Simulation summary

Calculations on Mg2Ag3LiC4O12 in P1 with SevenNet-l3i5 (machine-learned potential) yield a Θ_D (elastic) of 305.0 K.

Measurements on Zn2MgO3 (alloy, P63mc) find a band gap of 3.99 eV (film, optical transmission). With GGA-PBE, we obtain for a Zn2MgO3(11-20) slab in P3m1 (slab thickness = 8.2 Å) a calculated direct band gap of 1.722 eV.

With PBE+D3, we obtain for ordered Ge0.25Si0.75C in P3m1 a calculated widest band gap in the vicinity of the Fermi level of 1.932 eV and a calculated energy gap between occupied and unoccupied states of 1.932 eV.

Calculations on ordered Ga0.25Al0.75N in Pm with PET-OMAD-S (machine-learned potential) yield a formation energy per atom of -1.27 eV/atom.

Calculations on the (11-20) surface of Cd2ZnSeTe2 in P3m1 (8.8 Å film) with GGA-PBEsol yield an electron affinity of 3.97 eV.

With GGA-PBEsol, we obtain for a NiPdGe2(1 0 0) slab in Pmn21 (slab thickness = 3.5 Å) a specific surface energy of 1.31 J/m^2.

With GGA-PBEsol, we obtain for a SnGeSi(1 0 0) slab in C2/m (H-terminated 12.4 Å slab) an E_vac − E_VBM of 4.27 eV.

With GGA-PBEsol, we obtain for a neutral Ta-on-Sc antisite in Sc2Ta2Al3 in Cmmm (28-atom cell) a density of states N(E) averaged over approximately E_F ± 0.4 eV of 0.560 states/eV per atom.

With GGA-PBEsol, we obtain for a neutral barium interstitial (Ba_i) in Zr2PbBaO6 in Amm2 (supercell size: 30 atoms, reference: pure elements) (remark: doubtful) an E_f of 1.75 eV.

Experiment gives InP (F-43m) a band gap of 1.35 eV (cubic (-43m)). Calculations on InP with GGA-PBEsol yield a calculated widest band gap in the vicinity of the Fermi level of 0.377 eV and a calculated energy gap between occupied and unoccupied states of 0.377 eV.

Calculations on a neutral Fe-on-Bi antisite (site 1 of 2) in ScBi2FeO6 in R3 (30-atom cell, from the pure elements) with GGA-PBE yield an E_f of 1.47 eV.

With rVV10, we obtain for TeSe5 in C2 an effective mass of electrons of 0.11 m₀.

Calculations on an ultrathin sheet of ordered MgFeClI2.5Br0.5 with r²SCAN (remark: doubtful) yield an electron affinity of 4.98 eV.

Calculations on a ZnSiS3(0 1 0) slab in Cc (slab thickness = 11.1 Å) with GGA-PBEsol yield an E_vac − E_VBM of 6.02 eV.

With LDA, we obtain for Cs2SnBr3I3 in Fmm2 (remark: doubtful: it includes the strain energy of another functional's geometry) a formation energy per atom of -1.35 eV/atom.

Calculations on a H-phase Ti2CS(11-20) slab (slab thickness = 7.9 Å) with r²SCAN yield a specific surface energy of 2.36 J/m^2.

Calculations on a neutral vacancy on the germanium sublattice (V_Ge) (site 2 of 5) in ordered Sn0.125Ge0.875 in Amm2 (32-atom supercell) with GGA-PBEsol yield a mean outward displacement of first-shell atoms from the defect site of -0.456 Å and a maximum host-atom displacement of 1.440 Å.

As measured, TiO2 (anatase, I41/amd) has a band gap of 3.21 eV (powder, UV-vis diffuse reflectance). With r²SCAN0, we obtain for TiO2 in P3221 a calculated bandgap of 6.10 eV.

With r²SCAN, we obtain for V substituting for Sn in Cd2Sn2GeO8 in P-1 (1 in 4) a substitutional energy of -2.84 eV.

In experiments on undoped TiSrO3 (Pm-3m), the band gap is 3.2 eV (bulk). With HSE03, we obtain for nickel substituting for titanium (Ni_Ti) in cubic TiSrO3 in Pm-3m (1-in-8 replacement) a calculated widest band gap in the vicinity of the Fermi level of 1.588 eV and a calculated energy gap between occupied and unoccupied states of 1.588 eV.

Calculations on the (100) surface of C54 TiGe2 in Fddd (3.8 Å film) with GGA-PBEsol yield a specific surface energy of 1.66 J/m^2.

Calculations on ordered Mg0.5Zn0.5WO4 in P2 with GGA-PBE yield a calculated widest band gap in the vicinity of the Fermi level of 3.123 eV and a calculated energy gap between occupied and unoccupied states of 3.123 eV.

Calculations on an ordered Cs0.75Rb0.25Br0.5I0.5(10-10) slab in R-3m (slab thickness = 6.0 Å) with GGA-PBEsol yield a calculated direct band gap of 3.180 eV.

With GGA-PBEsol, we obtain for the (001) surface of TiMoAl4 in C2/m (12.1 Å film) a work function φ of 4.27 eV.

Calculations on ordered Sc0.75In0.25N in C2/m with GGA-PBE yield a unit-cell parameter a of 10.68 Å, a unit-cell edge length b of 3.239 Å, a unit-cell edge length c of 5.592 Å, a density of 5.326 g/cm³, a mean distance to the closest neighbouring atom of 2.244 Å and a ∠(a, c) of the conventional cell of 99.74 deg.

In the lab, Au (fcc, Fm-3m) shows a mean surface energy of 1.4 J/m². Calculations on a body-centered cubic Au(1 1 0) slab (slab thickness = 9.3 Å) with MACE-MPA-0 (machine-learned potential) yield a specific surface energy of 0.73 J/m^2.

With vdW-DF2, we obtain for Li4PH in I41/a a C33 of 73.80 GPa, a C44 of 24.95 GPa, a largest normal-mode wavenumber at the simulation cell's Brillouin-zone center of 910.1 cm^-1, a ν_H of 0.230, a polycrystalline longitudinal sound velocity of 6.961 km/s and an aggregate shear-wave velocity V_S of 4.122 km/s.

With GGA-PBEsol, we obtain for a neutral fluorine interstitial defect (F_i) in WZnO4 in P2/c (supercell size: 24 atoms, reference: pure elements) an E_f of 1.31 eV.

With GGA-PBEsol, we obtain for silver substituting for mercury (Ag_Hg) (site 1 of 4) in ordered HgSe0.75Te0.25 in P3m1 (1-in-16 replacement) (remark: doubtful: the moment doesn't fit the electron count, so bands are partly filled on this k-mesh) a total magnetization of the cell of 0.563 Bohr magnetons and a highest spin moment of any atom of 0.059 Bohr magnetons.

Calculations on Fe substituting for Mn in MgMnTe2 in P-4m2 (1 in 8) with GGA-PBEsol yield a total magnetization of the cell of 1 Bohr magnetons and a highest spin moment of any atom of 4.325 Bohr magnetons.

With r²SCAN, we obtain for an Al2NiRu(1 1 0) slab in P4/mmm (slab thickness = 8.4 Å) a work function φ of 4.84 eV.

With GGA-PBEsol, we obtain for Y3Cs3N2 in P-62m a density of states N(E) averaged over approximately E_F ± 0.4 eV of 0.985 states/eV per atom.